## W3Te4Se2 (C2/c)
hybrid DFT (HSE06) results
net moment: 0.00 μB/atom

## La₂LuTh₄N₇ (P1, no. 1), (11̄2) surface
DFT (r2SCAN) results
surface energy: 1.11 J/m2

## Pb₃SnGe₄Te₈ (R3m, no. 160)
r2SCAN+rVV10 results
bulk modulus: 37 GPa

## CuPtO2 (Pmna), temperature: 300
Boltzmann equation in r2SCAN+U results
remark: without scattering by spins
mean lattice thermal conductivity in r2SCAN+U at 300 K: 51.6 W/(m K)
lattice thermal conductivity in its worst direction at 300 K by the Boltzmann equation in r2SCAN+U: 42.18 W/(m K)
ratio of the best direction's lattice thermal conductivity to the worst's at 300 K by the Boltzmann equation in r2SCAN+U: 1.37

## TiPtSi (F4̄3m, no. 216)
r2SCAN+rVV10 results
shear modulus: 78 GPa
Young's modulus: 206 GPa

## GaAlTe2 (R3m), temperature: 300
Boltzmann equation in r2SCAN+rVV10 results
mean lattice thermal conductivity at 300 K by the Boltzmann equation in r2SCAN: 12.90 W/(m K)
lattice thermal conductivity in its worst direction at 300 K by the Boltzmann equation in r2SCAN: 1.55 W/(m K)
ratio of the best direction's lattice thermal conductivity to the worst's at 300 K by the Boltzmann equation in r2SCAN: 11.98
mean width of the phonons, as a share of their frequency, at 300 K by the Boltzmann equation in r2SCAN: 0.83 %
share of the lattice thermal conductivity that is tunnelling between modes at 300 K by the Boltzmann equation in r2SCAN: 0.15 %

## mitrofanovite Pt₃Te₄ (R3̄m, no. 166)
vdW-DF-cx results
energy of formation: -0.35 eV/atom

## Li₁₆Cu₃₂GaGe₃Si₁₂ (Fmmm, no. 69)
DFT (r2SCAN) results
shear modulus: 60 GPa
Young's modulus: 153 GPa

## KBaBi (Pnma, no. 62)
optB88-vdW results
net moment: 0.00 μB/atom

## Mn₂Co₇Ge₃ (I4/mmm, no. 139), (101) surface
DFT (r2SCAN) results
surface energy: 2.15 J/m2

## Rb₂Si₄O₉ (P1̄, no. 2)
hybrid DFT (HSE06) results
strongest infrared line in HSE06: 1004 cm⁻¹
strength of the strongest infrared line in HSE06: 1399 km/mol per formula unit
strength per volume of all the infrared lines in HSE06: 34.53 km/mol per Å³
share of the strongest infrared line in the strength of all, in HSE06: 15 %
highest vibration at Γ, without the longitudinal shift, in HSE06: 1149 cm⁻¹

## DyTaON₂ (Pna2₁, no. 33), gap: HSE06, wavelength: 193, period: 100, width: 30, height: 150
an index that was given by hand results
remark: with an index that was given by hand
wire-grid transmittance at 193 nm: 28 %
film's refractive index n at 193 nm: 2.21
film's extinction coefficient k at 193 nm: 1.17

## MgWO₄ (P1̄, no. 2)
DFT (r2SCAN) results
net moment: 0.00 μB/atom

## PbSn₂GeTe₄ (Cm, no. 8), temperature: 600, carriers: electrons, doping: 19
DFT (r2SCAN) results
mobility of electrons at 600 K by AMSET along the second-best axis: 152 cm²/(V s)
share of polar phonons in the pure crystal's scattering of electrons at 600 K: 82 %
rate at which polar phonons scatter electrons in the pure crystal at 600 K: 44.4 per ps
mobility with 10¹⁹ electrons per cm³ at 600 K by AMSET: 161 cm²/(V s)
conductivity with 10¹⁹ electrons per cm³ at 600 K by AMSET: 263 S/cm
peak power factor with electrons at 600 K by AMSET along the best axis: 37.1 μW/(cm K²)

## Al₅Nb₃O₁₂ (Cmcm, no. 63)
hybrid DFT (HSE06) results
theoretical least direct gap: 2.10 eV
theoretical band gap with spin-orbit coupling: 1.97 eV

## Mg₂RuO₄ (Fd3̄m, no. 227), temperature: 300
DFT (r2SCAN) results
lattice thermal conductivity along c at 300 K by the Boltzmann equation in r2SCAN: 9.84 W/(m K)
rise in the lattice thermal conductivity in r2SCAN at 300 K with one isotope of each element: 1.9 %

## AgCuInGaTe₄ (I4̄, no. 82)
hybrid DFT (HSE06) results
theoretical least direct gap: 1.11 eV

## Cu₂In₅O₄Cl₄ (Pmmn, no. 59), (001) surface
DFT (r2SCAN) results
work function: 4.80 eV

## Mg₅Al₆O₁₄ (P1̄, no. 2)
DFT (r2SCAN) results
shear modulus: 110 GPa
Young's modulus: 275 GPa

## AlAs (P6₃mc, no. 186)
DFT (r2SCAN) results
energy of formation: -0.62 eV/atom
experiment: AlAs (F-43m): formation enthalpy = -120 kJ/mol (298 K, thermochemical tables)

## Sc₃S₄ (C2/m, no. 12)
r2SCAN+rVV10 results
volume: 20.3 Å³/atom

## Zn₃BeSe₄ (P4̄m2, no. 115), temperature: 300
Boltzmann equation in PET-MAD, on a structure that the potential relaxed and DFT didn't results
mean lattice thermal conductivity at 300 K by the Boltzmann equation in a learned potential: 16.13 W/(m K)
lattice thermal conductivity in its best direction at 300 K by the Boltzmann equation in a learned potential: 17.12 W/(m K)
lattice thermal conductivity in its worst direction at 300 K by the Boltzmann equation in a learned potential: 14.15 W/(m K)
ratio of the best direction's lattice thermal conductivity to the worst's at 300 K by the Boltzmann equation in a learned potential: 1.21
mean lattice thermal conductivity with one isotope of each element at 300 K by the Boltzmann equation in a learned potential: 17.10 W/(m K)
mean width of the phonons, as a share of their frequency, at 300 K by the Boltzmann equation in a learned potential: 0.82 %

## LuAlTeO₆ (P312, no. 149), temperature: 300, mass of: Lu, mass: 87.6
Boltzmann equation in r2SCAN, with Lu's mass set to 87.6 results
mean lattice thermal conductivity at 300 K by the Boltzmann equation in r2SCAN, with one element's mass changed: 14.20 W/(m K)
lattice thermal conductivity in its best direction at 300 K by the Boltzmann equation in r2SCAN, with one element's mass changed: 15.26 W/(m K)
lattice thermal conductivity in its worst direction at 300 K by the Boltzmann equation in r2SCAN, with one element's mass changed: 12.09 W/(m K)
ratio of the best direction's lattice thermal conductivity to the worst's at 300 K by the Boltzmann equation in r2SCAN, with one element's mass changed: 1.26
mean lattice thermal conductivity with one isotope of each element at 300 K by the Boltzmann equation in r2SCAN, with one element's mass changed: 14.35 W/(m K)
mean width of the phonons, as a share of their frequency, at 300 K by the Boltzmann equation in r2SCAN, with one element's mass changed: 0.85 %

## Rh₃Ir₅Sb₈Se₆S₂ (R3, no. 146)
DFT (r2SCAN) results
density: 9.73 g/cm³
energy above competing phases: 8 meV/atom
cohesive energy: 4.47 eV/atom

## HfNb₂Sn (P4₂/mmc, no. 131), (001) surface
DFT-PBEsol results
surface energy: 1.88 J/m2

## CrHfSbO₆ (P3̄1c, no. 163), temperature: 300
Boltzmann equation in the hybrid HSE06 results
remark: without scattering by spins
mean lattice thermal conductivity at 300 K by the Boltzmann equation in HSE06: 20.05 W/(m K)
lattice thermal conductivity in its worst direction at 300 K by the Boltzmann equation in HSE06: 19.95 W/(m K)
ratio of the best direction's lattice thermal conductivity to the worst's at 300 K by the Boltzmann equation in HSE06: 1.01

## CsSbTe₄ (P2₁/m, no. 11)
r2SCAN+rVV10 results
energy of formation: -0.44 eV/atom

## 2H-CuScO₂ (P6₃/mmc, no. 194)
DFT (r2SCAN) results
shear modulus: 49.1 GPa
Young's modulus: 133 GPa

## BeSc₂S₄ (Fd3̄m, no. 227), (310) surface
DFT (r2SCAN) results
surface energy: 0.69 J/m2

## HgS (I4₁/acd, no. 142)
r2SCAN+rVV10 results
density: 8.30 g/cm³
cohesive energy: 2.09 eV/atom
experiment: HgS (alpha, P3121): density = 8.1 g/cm³ (298 K); HgS (phase not stated): cohesive energy = 398.3 kJ/mol (enthalpy of atomisation at 298 K)

## Y₅SnS₄ (I4/m, no. 87)
r2SCAN+rVV10, from the optical spectrum results
plasma energy of the free electrons: 4.45 eV

## Ge₂Si₂IBr (P3m1, no. 156)
rev-vdW-DF2 results
net moment: 0.00 μB/atom